Computed values

| Formula | Symmetry | System | observed | Functional | Remark | Result |
|---|---|---|---|---|---|---|
| wolframite InTaO₄ | P2/c | (0 1 0) surface plane, 17.4 Å film | - | GGA-PBEsol | - | mean NN distance 1.958 Å; z_max − z_min of the slab's atomic positions 16.05 Å; min. internuclear distance 1.885 Å |
| ScRu | - | (110) film, about 9 Å thick, with Hf for the outermost Sc | - | r²SCAN | - | vacuum work function 4.30 eV |
| Ge3Si3N8 | C2 | Ga substituting for Ge (site 1 of 2), 1 in 6 | - | PBE+D3(BJ) | doubtful: it includes the strain energy of another functional's geometry | energy of substitution 0.80 eV |
| anti-CdCl2-type Cs2O | R-3m | (11-20) surface, 10.3 Å film | Cs2O (R-3m): electron affinity = 0.6 eV (n-type) | GGA-PBE | - | electron affinity χ 1.44 eV |
| In₃GaAs₂Sb₂ | Cm | (0 1 0) surface plane, 4.4 Å film | - | GGA-PBEsol | - | specific surface energy 0.42 J/m^2 |
| β-Sn | - | - | volume = 27.06 Å³/atom (298 K, diffraction) | GFN1-xTB (tight binding) | - | volume per atom 22.2 Å3/atom |
| Cd₂Zn₂Te₃Se | R3m | - | - | r²SCAN | - | me* 0.13 m_0 |
| In₂NSb | R3m | (112̄0) surface plane, 5.8 Å film | - | GGA-PBE | doubtful: it includes the strain energy of another functional's geometry | specific surface energy 0.23 J/m^2 |
| NbW₃S₄Se₄ | R3m | ultrathin sheet, 2 layers | - | PBE+D3(BJ) | - | mean NN distance 2.459 Å; vertical distance between the top and bottom atoms 9.330 Å; mean interlayer spacing ⟨d⟩ 6.072 Å |
| NiCu₆ | - | (001) surface slab, about 8 Å thick ({311} on the underlying cubic axes), with Ru for the outermost Cu | - | GGA-PBEsol | - | mean NN distance 2.497 Å; vertical distance between the top and bottom atoms 6.560 Å; nearest-neighbour separation between a substitutional atom and the host film 2.500 Å |
| CuPt-ordered GaAlAs₂ | - | (112̄0) surface plane, 16.0 Å film | - | GGA-PBEsol | - | ionisation energy 5.14 eV |
| MnPd | Pm3̄m | neutral missing manganese atom, 32-atom cell | - | LDA | - | net spin magnetisation per cell 4.201 μB; maximum atom-resolved spin moment 3.581 μB |